DFT results

crystal; symmetry; case; functional; remark; result; lab value
LiH3Se2O6; Pc; neutral vacant oxygen site (site 3 of 6), 48-atom simulation cell, with respect to the elemental phases; PBEsol; -; defect formation energy 2.4 eV; -
LaAgInGa; F-43m; Cd substituting for In, 12.5% Cd; SG4; -; calculated energy of the lowest unoccupied state relative to the highest occupied state 0.000 eV; -
trirutile Ta2VO6; -; substitutional aluminum impurity at the vanadium site, 1 out of 4; PBEsol; "not the ground state; doubtful: the moment doesn't fit the electron count, so bands are partly filled on this k-mesh"; "net μ_spin per cell 8.558 μ_B; largest on-site spin moment 1.827 μ_B"; -
Al4CO4; Cmc21; substitutional bromine impurity at the carbon site, 1 out of 6; PBEsol; -; substitution energy E_sub 4.4 eV; -
ZrAuIn; P-62m; -; r2SCAN+SOC; -; density of states within about 0.2 eV of the Fermi energy 0.456 states/eV per atom; -
NaBa2Ta3O9; P-3m1; neutral boron at an interstitial site, supercell of 30 atoms; TASK; -; density of states within about 0.4 eV of the Fermi energy 0.174 states/eV per atom; -
rock-salt NbC; -; substitutional lanthanum impurity at the niobium site, 1 out of 27; PBEsol; -; density of states within about 0.4 eV of the Fermi energy 0.371 states/eV per atom; -
(100)-oriented In2AlAs3 surface; C2; d_slab = 6.3 Å; r2SCAN; -; calculated electronic band gap 0.7 eV; -
Ba4Mg3Ag; P4/mmm; -; LDA; doubtful: it includes the strain energy of another functional's geometry; formation energy -0.1 eV/atom; -
Ca2PbSnO6; P21/c; -; PBEsol; -; Debye temperature from elastic constants 451.2 K; -
Sc6ZrS8; Fm-3m; neutral sulfur self-interstitial, supercell of 30 atoms; r2SCAN; -; maximum host-atom displacement 0.544 Å; -
(110)-oriented TiAu2Al surface; P4/mmm; d_slab = 6.5 Å; PBEsol+SOC; doubtful: it includes the strain energy of another functional's geometry; surface energy per unit area 1.4 J/m2; -
PdGeS3; Cmc21; sheet, 1 layer; rev-vdW-DF2; -; conduction band minimum below the vacuum level 5.0 eV; -
Ca4ZnCdN4; Cmmm; -; vdW-DF-C09; -; bulk modulus K 88 GPa; -
ZnAlGaSeTe3; P1; -; HSEsol; -; average volume per atom 28 Å³ per atom; -
Ca2HfPt7P3; I-4m2; neutral Hf-on-Ca antisite, 26-atom cell, from the pure elements; r2SCAN+SOC; doubtful: it includes the strain energy of another functional's geometry; defect formation energy 1.6 eV; -
ZrHgS2; C2/c; (100) surface, 6.2 Å film; rMGGAC; -; conduction band minimum below the vacuum level 4.4 eV; -
(100)-oriented V7Pt surface; I4/mmm; d_slab = 4.2 Å; HSE06; -; calculated electronic band gap 0.0 eV; -
Cd3Hg3SeTe5; P1; -; LDA; -; calculated energy of the lowest unoccupied state relative to the highest occupied state 0.000 eV; -
FrGaSSe; P-1; -; r2SCAN; doubtful; me* 0.26 m₀; -
PtSe2; R-3m; -; LDA; -; calculated electronic band gap 0.3 eV; PtSe2 (1T, P-3m1): band gap 0.62 eV (film, bilayer, scanning tunneling spectroscopy)
InGaB2N4; I-42m; neutral B vacancy, 32-atom cell; OFR2; -; "calculated max. energy gap near EF 1.508 eV; calculated energy of the lowest unoccupied state relative to the highest occupied state 0.000 eV"; -
CaMgIn; P4/nmm; (100) surface, 13.4 Å film; rVV10; -; work function 3.4 eV; -
SrCaAg; I4mm; neutral Sr vacancy, 27-atom cell, from the pure elements; HSE06; doubtful: it includes the strain energy of another functional's geometry; defect formation energy 0.9 eV; -
(11-20)-oriented Zr2Ga surface; P63/mmc; d_slab = 9.6 Å; r2SCAN; -; work function 4.0 eV; -
YGa4Al; Pmma; -; HISS; -; density of states within about 0.4 eV of the Fermi energy 0.298 states/eV per atom; -
ZrPdSi; P-62m; (10-10) surface, 17.1 Å film; r2SCAN; -; "mean distance to the closest neighbouring atom 2.580 Å; film thickness (nucleus to nucleus) 16.12 Å; min. internuclear distance 2.472 Å"; -
corundum-type Ti2O3; R-3c; (11-20) surface, 5.0 Å film; PBEsol+DMFT; -; "highest long-lived on-site d-electron moment in the paramagnetic (PM) phase 0.383 μ_B; maximum equal-time d-shell moment 1.383 μ_B; effective mass enhancement 1.494"; -
TiVSn2S8; P2/m; -; r2SCAN+D3(BJ); -; formation energy -0.9 eV/atom; -
MoVPt2Se8; P2; -; PBEsol+DMFT; -; "highest long-lived on-site d-electron moment in the paramagnetic (PM) phase 1.032 μ_B; maximum equal-time d-shell moment 2.058 μ_B; effective mass enhancement 2.016"; -
CuAu-ordered CuInSe2; -; -; optPBE-vdW; -; average volume per atom 26 Å³ per atom; CuInSe2 (I-42d): volume 24.30 Å³/atom (293 K, diffraction)
(010)-oriented Cd2OS surface; Cm; d_slab = 3.9 Å; MACE-MPA-0 (machine-learned potential); -; surface energy per unit area 0.3 J/m2; -